First-principles data

ZnO (P63mc) was studied in DFT (r2SCAN), where its κL along the highest-κ direction at 300 K (r2SCAN, BTE) equals 37.39 W/m·K and its ratio of lattice thermal conductivity to coefficient of linear thermal expansion at 300 K (r2SCAN) equals 9.68 MW/m.

Within DFT (r2SCAN), Ba2AlTaO6 (Fm-3m) (temperature: 300) is found to have a κL along the highest-κ direction at 300 K (r2SCAN, BTE) of 8.93 W/m·K, a directionally averaged lattice thermal conductivity κl at 300 K for a monoisotopic composition (Peierls–Boltzmann equation, r2SCAN) of 8.97 W/m·K, a 4ph scattering rate Γ_4ph normalised by the total rate for heat-carrying modes at 300 K (BTE with r2SCAN force constants) of 4.0 %, a Λ50 at 300 K (phonon BTE, r2SCAN) of 55.4 nm, a lattice thermal conductivity κa at 300 K from r2SCAN BTE calculations of 8.93 W/m·K and a κL along b at 300 K (r2SCAN, phonon BTE) of 8.93 W/m·K.

Mo6ThSe2S6 (R-3) (temperature: 300) was studied in DFT (r2SCAN), where its κL along the highest-κ direction at 300 K (r2SCAN, BTE) equals 4.05 W/m·K, its directionally averaged lattice thermal conductivity κl at 300 K for a monoisotopic composition (Peierls–Boltzmann equation, r2SCAN) equals 3.54 W/m·K, its 4ph scattering rate Γ_4ph normalised by the total rate for heat-carrying modes at 300 K (BTE with r2SCAN force constants) equals 8.7 %, its Λ50 at 300 K (phonon BTE, r2SCAN) equals 40.0 nm, its lattice thermal conductivity κa at 300 K from r2SCAN BTE calculations equals 3.17 W/m·K and its κL along b at 300 K (r2SCAN, phonon BTE) equals 3.17 W/m·K.

Within r2SCAN+rVV10, SbSiTe3 (R-3) (temperature: 300) is found to have a κL along the highest-κ direction at 300 K (r2SCAN, BTE) of 2.70 W/m·K, a directionally averaged lattice thermal conductivity κl at 300 K for a monoisotopic composition (Peierls–Boltzmann equation, r2SCAN) of 2.07 W/m·K, a 4ph scattering rate Γ_4ph normalised by the total rate for heat-carrying modes at 300 K (BTE with r2SCAN force constants) of 7.4 %, a Λ50 at 300 K (phonon BTE, r2SCAN) of 32.7 nm, a lattice thermal conductivity κa at 300 K from r2SCAN BTE calculations of 2.70 W/m·K and a κL along b at 300 K (r2SCAN, phonon BTE) of 2.70 W/m·K. As measured, SbSiTe3 (R-3) has a thermal conductivity of 1 W/(m K) (polycrystal, 310 K, less the electrons' part).

TlCuHfTe3 (Pnma) was studied in r2SCAN+rVV10, where its κL along the highest-κ direction at 300 K (r2SCAN, BTE) equals 0.81 W/m·K.

Within DFT (r2SCAN), TaRhO4 (I41md) (temperature: 300) is found to have a κL along the highest-κ direction at 300 K (r2SCAN, BTE) of 14.92 W/m·K, a directionally averaged lattice thermal conductivity κl at 300 K for a monoisotopic composition (Peierls–Boltzmann equation, r2SCAN) of 14.77 W/m·K, a 4ph scattering rate Γ_4ph normalised by the total rate for heat-carrying modes at 300 K (BTE with r2SCAN force constants) of 4.7 %, a Λ50 at 300 K (phonon BTE, r2SCAN) of 85.2 nm, a lattice thermal conductivity κa at 300 K from r2SCAN BTE calculations of 14.68 W/m·K and a κL along b at 300 K (r2SCAN, phonon BTE) of 14.68 W/m·K.

Hg2GeTe4 (I-4) (temperature: 300) was studied in r2SCAN+rVV10, where its κL along the highest-κ direction at 300 K (r2SCAN, BTE) equals 1.24 W/m·K, its directionally averaged lattice thermal conductivity κl at 300 K for a monoisotopic composition (Peierls–Boltzmann equation, r2SCAN) equals 1.10 W/m·K, its 4ph scattering rate Γ_4ph normalised by the total rate for heat-carrying modes at 300 K (BTE with r2SCAN force constants) equals 17.6 %, its Λ50 at 300 K (phonon BTE, r2SCAN) equals 59.1 nm, its lattice thermal conductivity κa at 300 K from r2SCAN BTE calculations equals 1.24 W/m·K and its κL along b at 300 K (r2SCAN, phonon BTE) equals 1.24 W/m·K. As measured, it has a thermal conductivity of 1 W/(m K) (polycrystal, 323 K, less the electrons' part).

Within DFT (r2SCAN), Mg2GeO4 (Fd-3m) (temperature: 300) is found to have a κL along the highest-κ direction at 300 K (r2SCAN, BTE) of 34.52 W/m·K, a directionally averaged lattice thermal conductivity κl at 300 K for a monoisotopic composition (Peierls–Boltzmann equation, r2SCAN) of 36.04 W/m·K, a 4ph scattering rate Γ_4ph normalised by the total rate for heat-carrying modes at 300 K (BTE with r2SCAN force constants) of 2.5 %, a Λ50 at 300 K (phonon BTE, r2SCAN) of 120.1 nm, a lattice thermal conductivity κa at 300 K from r2SCAN BTE calculations of 34.52 W/m·K and a κL along b at 300 K (r2SCAN, phonon BTE) of 34.52 W/m·K.

CdAl4As4S (R3m) was studied in DFT (r2SCAN), where its κL along the highest-κ direction at 300 K (r2SCAN, BTE) equals 25.34 W/m·K and its relative increase in r²SCAN κ_lat at T = 300 K on removing phonon-isotope scattering equals 1.2 %.

SnNi2Sc2Te (P-4m2) (temperature: 300) was studied in r2SCAN+rVV10, where its κL along the highest-κ direction at 300 K (r2SCAN, BTE) equals 11.65 W/m·K, its directionally averaged lattice thermal conductivity κl at 300 K for a monoisotopic composition (Peierls–Boltzmann equation, r2SCAN) equals 12.09 W/m·K, its 4ph scattering rate Γ_4ph normalised by the total rate for heat-carrying modes at 300 K (BTE with r2SCAN force constants) equals 4.3 %, its Λ50 at 300 K (phonon BTE, r2SCAN) equals 44.3 nm, its lattice thermal conductivity κa at 300 K from r2SCAN BTE calculations equals 11.45 W/m·K and its κL along b at 300 K (r2SCAN, phonon BTE) equals 11.45 W/m·K.

Within r2SCAN+rVV10, Te8S (C2) (temperature: 300) is found to have a κL along the highest-κ direction at 300 K (r2SCAN, BTE) of 1.55 W/m·K, a directionally averaged lattice thermal conductivity κl at 300 K for a monoisotopic composition (Peierls–Boltzmann equation, r2SCAN) of 1.16 W/m·K, a 4ph scattering rate Γ_4ph normalised by the total rate for heat-carrying modes at 300 K (BTE with r2SCAN force constants) of 6.6 %, a Λ50 at 300 K (phonon BTE, r2SCAN) of 20.5 nm, a lattice thermal conductivity κa at 300 K from r2SCAN BTE calculations of 1.08 W/m·K and a κL along b at 300 K (r2SCAN, phonon BTE) of 0.84 W/m·K.

Cu2HgSiSe4 (Pmn21) was studied in DFT (r2SCAN), where its κL along the highest-κ direction at 300 K (r2SCAN, BTE) equals 1.38 W/m·K.

Within DFT (r2SCAN), wulfenite (PbMoO4) (I41/a) (temperature: 300) is found to have a κL along the highest-κ direction at 300 K (r2SCAN, BTE) of 1.39 W/m·K, a directionally averaged lattice thermal conductivity κl at 300 K for a monoisotopic composition (Peierls–Boltzmann equation, r2SCAN) of 1.33 W/m·K, a 4ph scattering rate Γ_4ph normalised by the total rate for heat-carrying modes at 300 K (BTE with r2SCAN force constants) of 17.5 %, a Λ50 at 300 K (phonon BTE, r2SCAN) of 3.9 nm, a lattice thermal conductivity κa at 300 K from r2SCAN BTE calculations of 1.39 W/m·K and a κL along b at 300 K (r2SCAN, phonon BTE) of 1.39 W/m·K. When it is measured, the thermal conductivity is 1.5 W/(m K) (scheelite, single crystal, 298 K).

Sn2ZrO6 (P42/mnm) (temperature: 300) was studied in DFT (r2SCAN), where its κL along the highest-κ direction at 300 K (r2SCAN, BTE) equals 29.55 W/m·K, its directionally averaged lattice thermal conductivity κl at 300 K for a monoisotopic composition (Peierls–Boltzmann equation, r2SCAN) equals 25.96 W/m·K, its 4ph scattering rate Γ_4ph normalised by the total rate for heat-carrying modes at 300 K (BTE with r2SCAN force constants) equals 3.8 %, its Λ50 at 300 K (phonon BTE, r2SCAN) equals 79.5 nm, its lattice thermal conductivity κa at 300 K from r2SCAN BTE calculations equals 22.71 W/m·K and its κL along b at 300 K (r2SCAN, phonon BTE) equals 22.71 W/m·K.

Within DFT (r2SCAN), ScBO3 (Cmcm) (temperature: 300) is found to have a κL along the highest-κ direction at 300 K (r2SCAN, BTE) of 23.71 W/m·K, a directionally averaged lattice thermal conductivity κl at 300 K for a monoisotopic composition (Peierls–Boltzmann equation, r2SCAN) of 18.37 W/m·K, a 4ph scattering rate Γ_4ph normalised by the total rate for heat-carrying modes at 300 K (BTE with r2SCAN force constants) of 6.1 %, a Λ50 at 300 K (phonon BTE, r2SCAN) of 33.8 nm, a lattice thermal conductivity κa at 300 K from r2SCAN BTE calculations of 23.71 W/m·K and a κL along b at 300 K (r2SCAN, phonon BTE) of 13.44 W/m·K. Measurements on ScBO3 (R-3c) find a thermal conductivity of 23 W/(m K) (along c, 300 K, absolute steady-state longitudinal heat flow).

Within DFT (r2SCAN), ZnSnN2 (P-4m2) (temperature: 300, grain: 20) is found to have a κL along the highest-κ direction at 300 K (r2SCAN, BTE) of 65.96 W/m·K, a directionally averaged lattice thermal conductivity κl at 300 K for a monoisotopic composition (Peierls–Boltzmann equation, r2SCAN) of 73.88 W/m·K, a 4ph scattering rate Γ_4ph normalised by the total rate for heat-carrying modes at 300 K (BTE with r2SCAN force constants) of 6.0 %, a Λ50 at 300 K (phonon BTE, r2SCAN) of 147.3 nm, a lattice thermal conductivity κa at 300 K from r2SCAN BTE calculations of 65.96 W/m·K and a κL along b at 300 K (r2SCAN, phonon BTE) of 65.96 W/m·K.

Sn4AlGaNa2 (P21) (temperature: 300) was studied in DFT (r2SCAN), where its κL along the highest-κ direction at 300 K (r2SCAN, BTE) equals 1.35 W/m·K, its directionally averaged lattice thermal conductivity κl at 300 K for a monoisotopic composition (Peierls–Boltzmann equation, r2SCAN) equals 1.19 W/m·K, its 4ph scattering rate Γ_4ph normalised by the total rate for heat-carrying modes at 300 K (BTE with r2SCAN force constants) equals 10.6 %, its Λ50 at 300 K (phonon BTE, r2SCAN) equals 47.4 nm, its lattice thermal conductivity κa at 300 K from r2SCAN BTE calculations equals 1.03 W/m·K and its κL along b at 300 K (r2SCAN, phonon BTE) equals 1.35 W/m·K.

Cr3Fe2O12 (P21/c) (temperature: 300) was studied in DFT (r2SCAN) (remark: without scattering by spins), where its κL along the highest-κ direction at 300 K (r2SCAN, BTE) equals 1.17 W/m·K, its directionally averaged lattice thermal conductivity κl at 300 K for a monoisotopic composition (Peierls–Boltzmann equation, r2SCAN) equals 1.11 W/m·K, its lattice thermal conductivity κa at 300 K from r2SCAN BTE calculations equals 1.14 W/m·K, its κL along b at 300 K (r2SCAN, phonon BTE) equals 1.17 W/m·K and its lattice thermal conductivity along [001] at 300 K obtained by solving the BTE with r2SCAN force constants equals 1.03 W/m·K.

Al2SiO5 (I41/amd) (temperature: 300) was studied in DFT (r2SCAN), where its κL along the highest-κ direction at 300 K (r2SCAN, BTE) equals 24.20 W/m·K, its directionally averaged lattice thermal conductivity κl at 300 K for a monoisotopic composition (Peierls–Boltzmann equation, r2SCAN) equals 19.39 W/m·K, its 4ph scattering rate Γ_4ph normalised by the total rate for heat-carrying modes at 300 K (BTE with r2SCAN force constants) equals 6.7 %, its Λ50 at 300 K (phonon BTE, r2SCAN) equals 29.9 nm, its lattice thermal conductivity κa at 300 K from r2SCAN BTE calculations equals 24.20 W/m·K and its κL along b at 300 K (r2SCAN, phonon BTE) equals 24.20 W/m·K. In the lab, Al2SiO5 (sillimanite, Pnma) shows a thermal conductivity of 9.09 W/(m K) (polycrystal, 298 K).

Zn2PtO4 (Imma) (temperature: 300) was studied in DFT (r2SCAN), where its κL along the highest-κ direction at 300 K (r2SCAN, BTE) equals 27.95 W/m·K, its directionally averaged lattice thermal conductivity κl at 300 K for a monoisotopic composition (Peierls–Boltzmann equation, r2SCAN) equals 20.62 W/m·K, its 4ph scattering rate Γ_4ph normalised by the total rate for heat-carrying modes at 300 K (BTE with r2SCAN force constants) equals 7.0 %, its Λ50 at 300 K (phonon BTE, r2SCAN) equals 159.8 nm, its lattice thermal conductivity κa at 300 K from r2SCAN BTE calculations equals 15.22 W/m·K and its κL along b at 300 K (r2SCAN, phonon BTE) equals 27.95 W/m·K.

Within DFT (r2SCAN), Zr15Mg4O34 (P-1) (temperature: 300) is found to have a κL along the highest-κ direction at 300 K (r2SCAN, BTE) of 1.97 W/m·K, a directionally averaged lattice thermal conductivity κl at 300 K for a monoisotopic composition (Peierls–Boltzmann equation, r2SCAN) of 1.82 W/m·K, a 4ph scattering rate Γ_4ph normalised by the total rate for heat-carrying modes at 300 K (BTE with r2SCAN force constants) of 15.0 %, a Λ50 at 300 K (phonon BTE, r2SCAN) of 8.7 nm, a lattice thermal conductivity κa at 300 K from r2SCAN BTE calculations of 1.71 W/m·K and a κL along b at 300 K (r2SCAN, phonon BTE) of 1.91 W/m·K.

ZrGeO4 (I41/amd) (temperature: 300) was studied in DFT (r2SCAN), where its κL along the highest-κ direction at 300 K (r2SCAN, BTE) equals 15.59 W/m·K, its directionally averaged lattice thermal conductivity κl at 300 K for a monoisotopic composition (Peierls–Boltzmann equation, r2SCAN) equals 14.05 W/m·K, its 4ph scattering rate Γ_4ph normalised by the total rate for heat-carrying modes at 300 K (BTE with r2SCAN force constants) equals 4.9 %, its Λ50 at 300 K (phonon BTE, r2SCAN) equals 36.1 nm, its lattice thermal conductivity κa at 300 K from r2SCAN BTE calculations equals 12.94 W/m·K and its κL along b at 300 K (r2SCAN, phonon BTE) equals 12.94 W/m·K.

orthorhombic HfCaO3 was studied in DFT (r2SCAN), where its κL along the highest-κ direction at 300 K (r2SCAN, BTE) equals 5.26 W/m·K.

Within DFT (r2SCAN), ZrBaCs3SbTe3 (P21/c) (temperature: 300) is found to have a κL along the highest-κ direction at 300 K (r2SCAN, BTE) of 0.21 W/m·K, a directionally averaged lattice thermal conductivity κl at 300 K for a monoisotopic composition (Peierls–Boltzmann equation, r2SCAN) of 0.19 W/m·K, a 4ph scattering rate Γ_4ph normalised by the total rate for heat-carrying modes at 300 K (BTE with r2SCAN force constants) of 21.1 %, a Λ50 at 300 K (phonon BTE, r2SCAN) of 2.8 nm, a lattice thermal conductivity κa at 300 K from r2SCAN BTE calculations of 0.21 W/m·K and a κL along b at 300 K (r2SCAN, phonon BTE) of 0.17 W/m·K.